Calculated properties

- Ca2As2O7 (calcium pyroarsenate) in C2/m, fixed Ca2Ta2O7 cell: HSE06 theoretical smallest direct gap 4.964 eV
- Ta3WCo2 in Fmm2: r2SCAN volume 14.9 Å³/atom
- coesite (silica), (010)-plane biaxial strain: -0.5%: Vashishta (force field) energy relative to the unstrained cell 0.195 meV/atom, mean in-plane stress, positive in tension -0.531 GPa
- TiVGe in I4/mmm: OFR2 volume 14.8 Å³/atom
- In2Ga2AsSb3 in Pmm2, (100)-plane biaxial strain: -2%: SG4 lowest optical phonon at the zone centre (negative if imaginary) 31.61 cm⁻¹
- NbMoSi4 in P4/mmm: PBEsol energy of formation -0.58 eV/atom
- Mg2NiN2 in C2/m, (001)-plane biaxial strain: +3%: r2SCAN (remark: without LO-TO splitting) top optical phonon 739 cm-1
- NiWO4 (nickel tungstate) in P2/c, (001)-plane biaxial strain: -1%: HSE06 (remark: not the ground state; without LO-TO splitting) top optical phonon 924 cm-1; vs observed: unstrained NiWO4 (monoclinic wolframite, P2/c): highest zone-centre phonon 892 cm⁻¹ (single crystal, 300 K, polarized Raman scattering)
- MgZn2O3 in I4/mmm, +2.25% biaxial strain in the (001) plane: r²SCAN-L volume 9.9 Å³/atom
- In5Ga2Sb3As4 in R3m, -1.2% uniaxial strain along [0001]: HSE06 energy relative to the unstrained cell 1.183 meV/atom, uniaxial stress, positive in tension -1.057 GPa
- LiMg2Hf3Ir6 in Immm: r2SCAN energy of formation -0.84 eV/atom
- MgCu4Sn in F-43m, -1% biaxial strain in the (001) plane: PET-OMAD-S (machine-learned potential) volume 13.9 Å³/atom
- K2GaBiO4 in P2/m: PBEsol (remark: without LO-TO splitting) top optical phonon 486 cm-1
- HgTe (mercury telluride) in P42/mnm, (001)-plane biaxial strain: +0.5%: Stillinger-Weber (force field) energy relative to the unstrained cell 0.267 meV/atom, mean in-plane stress, positive in tension 0.238 GPa
- Fr2AgInCl6 in Fm-3m: PBEsol longitudinal speed of sound in a polycrystal 3.048 km/s, transverse speed of sound in a polycrystal 1.516 km/s, elastic Debye temperature 166.1 K
- SrIn4 in I4/mmm: PET-MAD-S 1.6 (machine-learned potential) volume 29.0 Å³/atom
- K3ScBr6 in C2/m: PBEsol (remark: without LO-TO splitting) top optical phonon 241 cm-1
- Zr3PdPt2Zn3In3 in Imm2, at 5 GPa: HSE06 density of states within about 0.4 eV of the Fermi level 0.298 states/eV per atom
- TiSSe in Pmn21: r²SCAN+SOC density of states within about 0.4 eV of the Fermi level 0.250 states/eV per atom
- AgZnPO4 in I-4, +1.6% biaxial strain in the (001) plane: revM06 theoretical smallest direct gap 6.351 eV, energy relative to the unstrained cell 1.106 meV/atom, mean in-plane stress, positive in tension 0.850 GPa
- MgCdSeS in I41md: r2SCAN energy of formation -1.11 eV/atom
- full-Heusler ZrNi2In: TM volume 15.2 Å³/atom
- BaMgH2O2At2 in Cm: HSE06 mean distance from the Mg site to its 3 nearest neighbours 2.133 Å
- LuCr2Si2 in I4/mmm: r2SCAN volume 16.3 Å³/atom
- Cd3Hg2S5 in R3m: PBEsol volume 25.0 Å³/atom
- Mo2W2Se7S in Cm, -1.5% uniaxial strain along [001]: r²SCAN+D3(BJ) volume 20.0 Å³/atom
- Zr3TiBi2P2 in P3m1: rev-vdW-DF2 volume 21.3 Å³/atom
- HfVGe4 in C2/m: LDA energy of formation -0.25 eV/atom
- Ba2RuRhGe2 in P-4m2, +1% uniaxial deformation along [100]: PBEsol density of states within about 0.2 eV of the Fermi level 0.590 states/eV per atom, energy relative to the unstrained cell 0.748 meV/atom, uniaxial stress, positive in tension 0.973 GPa
- Ag2InBSe4 in I-4: PBEsol volume 22.8 Å³/atom
- TaNi2Si2 in Fmmm: HSE06 density of states within about 0.4 eV of the Fermi level 0.288 states/eV per atom, highest zone-centre vibration of the computed cell 557.6 cm⁻¹
- In4LiI5 in R-3m: HSE06 theoretical smallest direct gap 1.998 eV, hole mass (harmonic mean over directions) 0.309 m_e